[B1WC] manganese monoxide [Cm, #8]: magnetization M = 0.00 μB/atom
[vdW-DF-C09] GaMnInCl₆ [P312, #149], alternating spin-up and spin-down (0001) planes: magnetization M = 0.00 μB/atom
[MS2] Mn2Ga3 [P-3m1], -3.6% biaxial strain in the (0001) plane, other dimensions held: magnetization M = 0.66 μB/atom
[r²SCAN] Ca2MnS3 [P-3m1], on the lattice of Ca2MgS3: magnetization M = 0.83 μB/atom
[HSE] IrRbSbO₆ [P312, #149], under +1.8% shear between [112̄0] and [0001]: magnetization M = 0.33 μB/atom
[r²SCAN] hcp nickel [P6₃/mmc, #194]: magnetization M = 0.70 μB/atom [observed: Ni (fcc, Fm-3m): saturation moment per atom 0.606 μB (0 K)]
[WC] CrCuBaAs₂ [I4̄m2, #119], 120-degree spiral spin configuration: magnetization M = 0.00 μB/atom
[MS0] PtCo [P3̄m1, #164]: magnetization M = 1.11 μB/atom [observed: PtCo (L1_0, P4/mmm): saturation moment per atom 0.95 μB (sample only partially ordered, neutron diffraction)]
[r²SCAN+rVV10] Ni₃Co [P6̄m2, #187], (0001) biaxial strain, ε_∥ = +1.5%, ε_⊥ = 0: magnetization M = 1.04 μB/atom [observed: unstrained Ni3Co (alloy, Fm-3m): saturation moment per atom 0.9625 μB (magnetic induction)]
[HSE] Fe₆MnGe [P6̄m2, #187], uniaxial strain ε = +3.6% along [112̄0]: magnetization M = 2.57 μB/atom
[HSE] WCrPb₂O₆ [Fm3̄m, #225]: magnetization M = 0.20 μB/atom
[GGA-PBEsol] CuPdNi₂Mn₂ [I4/mmm, #139], I4/mmm ordering, 67% unlike pairs: magnetization M = 1.44 μB/atom